{"compound": "anatase O2Ti", "system": "-1.5% uniaxial strain along [100], other dimensions held", "method": "DFT-HSE06", "computed smallest direct gap [eV]": 4.110, "median energy of the optical transitions [eV]": 8.166, "energy relative to the unstrained cell [meV/atom]": 3.420, "uniaxial stress, positive in tension [GPa]": -5.999, "observed": "unstrained O2Ti (anatase, I41/amd): smallest direct gap 3.98 eV (experiment quoted from earlier work)"}
{"compound": "SrSbS4", "space_group": "P-1", "method": "DFT-HSE06", "computed smallest direct gap [eV]": 1.818}
{"compound": "hexagonal AgC2Li", "space_group": "P-6m2", "method": "HSE12", "computed smallest direct gap [eV]": 3.778}
{"compound": "RbRhSe2", "space_group": "R-3m", "method": "PBE0", "computed smallest direct gap [eV]": 2.562}
{"compound": "orthorhombic O3W", "space_group": "Pbcn", "system": "+3.6% uniaxial strain along [001], other dimensions held", "method": "DFT-r2SCAN", "computed smallest direct gap [eV]": 1.800, "observed": "unstrained O3W (P21/c): smallest direct gap 3.5 eV (direct optical gap, photoelectrochemical)"}
{"compound": "trigonal CdHg2MgSe4", "space_group": "P3m1", "system": "-3% biaxial strain in the (0001) plane, other dimensions held", "method": "r2SCANh", "computed smallest direct gap [eV]": 0.634}
{"compound": "cubic BaSi2", "space_group": "P4332", "system": "+2.4% biaxial strain in the (001) plane, other dimensions held", "method": "GW (G₀W₀@r2SCAN)", "remark": "doubtful", "computed smallest direct gap [eV]": 0.360, "observed": "BaSi2 (Pnma): smallest direct gap 1.39 eV (film, 500 nm, 295 K, direct absorption edge from photocurrent spectrum)"}
{"compound": "rhombohedral BiFeO3", "space_group": "R3c", "system": "+6.75% shear strain between [1-100] and [0001]", "method": "DFT-HSE06", "computed smallest direct gap [eV]": 3.391, "largest spin moment on one atom [μB]": 4.114, "observed": "unstrained BiFeO3 (rhombohedrally distorted perovskite, R3c): ordered moment 4.11 μB (single crystal, for Fe)"}
{"compound": "orthorhombic O4Pb2Si", "space_group": "Pnma", "system": "at 2.5 GPa", "method": "DD-RSH-CAM", "computed smallest direct gap [eV]": 5.067}
{"compound": "monoclinic CdN3VZn", "space_group": "Cm", "system": "on the lattice of ZnCdTaN3", "method": "DFT-r2SCAN", "computed smallest direct gap [eV]": 1.658}
{"compound": "monoclinic AuBi2CuTe6", "space_group": "Cm", "system": "+2.4% uniaxial strain along [001]", "method": "DFT-PBEsol", "remark": "doubtful: the gap is so narrow that the bands may be crossed or inverted", "computed smallest direct gap [eV]": 0.117}
{"compound": "rhombohedral AlLu3O6", "space_group": "R3", "system": "at 9 GPa", "method": "PBE0@PBE", "computed smallest direct gap [eV]": 7.331}
{"compound": "orthorhombic HRhS2", "space_group": "Pmn21", "system": "-0.8% biaxial strain in the (010) plane", "method": "r2SCAN+D3(BJ)", "computed smallest direct gap [eV]": 0.700}
{"compound": "Pb4CdSe2Te3", "space_group": "R3m", "method": "DFT-HSE06", "computed smallest direct gap [eV]": 1.137}
{"compound": "Cs2NaScCl6 double perovskite", "space_group": "Fm-3m", "system": "on the lattice of Cs2NaTbCl6", "method": "DFT-r2SCAN", "computed smallest direct gap [eV]": 4.364}
{"compound": "cubic F3HLi4", "space_group": "Pm-3m", "system": "-0.75% uniaxial strain along [111]", "method": "TPSSh", "computed smallest direct gap [eV]": 8.370}
{"compound": "cubic Na9PTe3", "space_group": "Pm-3m", "method": "HLE17", "computed smallest direct gap [eV]": 1.271}
{"compound": "monoclinic Mg3N4W", "space_group": "C2/m", "system": "+1% biaxial strain in the (001) plane, other dimensions held", "method": "DFT-HSE06", "computed smallest direct gap [eV]": 3.811, "hole mass (harmonic mean over directions) [m_e]": 0.838, "energy relative to the unstrained cell [meV/atom]": 1.534, "mean in-plane stress, positive in tension [GPa]": 2.121}
{"compound": "C6H6IP", "space_group": "P21/m", "method": "RS-DDH", "computed smallest direct gap [eV]": 5.129}
{"compound": "rhombohedral CdS2Se3Zn4", "space_group": "R3m", "method": "DFT-r2SCAN", "computed smallest direct gap [eV]": 1.788}
{"compound": "InTlCl6", "space_group": "R-3", "method": "DD-r2SCANH", "computed smallest direct gap [eV]": 3.089}
{"compound": "tetragonal Lu2O5Sr2", "space_group": "P4/mmm", "method": "DFT-HSE06", "computed smallest direct gap [eV]": 3.838, "hole mass (harmonic mean over directions) [m_e]": 1.308}
{"compound": "monoclinic Al2Li2SeTe3", "space_group": "C2", "method": "DFT-PBEsol", "computed smallest direct gap [eV]": 2.249}
{"compound": "Ga3Al5PAs7", "space_group": "Pm", "method": "DFT-PBEsol", "computed smallest direct gap [eV]": 1.031}